Calculated properties

CuInSe2 [P-4m2] by PET-MAD-S 1.6 (machine-learned potential) => bulk modulus 59 GPa [expt.: CuInSe2 (chalcopyrite, I-42d): bulk modulus 53.6 GPa]
Cu3Ti2 [I4/mmm, No. 139] by MACE-MPA-0 (machine-learned potential) => volume 14.1 Å³ per atom [expt.: volume 13.77 Å³/atom (diffraction)]